Calculated properties

Zr$_{2}$IrAuSn$_{2}$(11$\bar{2}$0) in R3m, t$_{film}$ = 9.0 Å by DFT (PBEsol) => calculated electronic band gap 0.00 eV
BiSbTe$_{3}$ in R3m, nanosheet, 1 layer thick by r²SCAN+rVV10 => calculated electronic band gap 1.07 eV
K6Cl5Br in P2/m, (110) surface, 11.8 Å film by HSE06 hybrid DFT => calculated electronic band gap 4.50 eV
Bi$_{2}$Sb$_{2}$SeS$_{3}$Te$_{2}$ in Pm, nanosheet, 2-layer slab by HSE06@PBE => calculated electronic band gap 1.24 eV
Cr$_{2}$Al, (110) slab, thickness: approx. 8 Å by DFT-LDA => calculated electronic band gap 0.00 eV
FeSi-type ruthenium monosilicide(0 0 1), t$_{film}$ = 9.4 Å by SCAN => calculated electronic band gap 0.00 eV; vs expt.: bulk RuSi (P213): band gap = 0.26 eV (electrical transport)
titanium(IV) oxide(0 1 0) in Pnma, t$_{film}$ = 7.5 Å by HSE06 hybrid DFT => calculated electronic band gap 4.96 eV; vs expt.: bulk TiO2 (anatase, I41/amd): band gap = 3.29 eV (powder, 300 K, UV-VIS-NIR reflection spectroscopy)
cotunnite (plumbous chloride) by DFT (PBEsol) => calculated electronic band gap 3.75 eV; vs expt.: band gap = 4.88 eV (orthorhombic, 298 K)
K$_{2}$PdC$_{2}$(11$\bar{2}$0) in P$\bar{3}$m1, t$_{film}$ = 7.8 Å by DFT-LDA => calculated electronic band gap 0.94 eV; vs expt.: K2PdC2 (P-3m1): optical gap = 2.55 eV (at the absorption edge's inflection point, at an unstated temperature, by diffuse reflectance, on a powder)
NiCu$_{3}$(11$\bar{2}$0) in R$\bar{3}$m, t$_{film}$ = 5.0 Å by DFT (PBE) => calculated electronic band gap 0.00 eV; vs expt.: bulk Cu0.75Ni0.25 (alloy, Fm-3m): band gap = 0 eV (metallic, no gap)
LaAsTe in Pnma, (010) surface, 8.3 Å film by DFT (PBEsol) => calculated electronic band gap 0.47 eV
nickel monosilicide, (001) slab, t ≈ 8 Å, outermost Si atoms replaced with Ge by r2SCAN meta-GGA => calculated electronic band gap 0.00 eV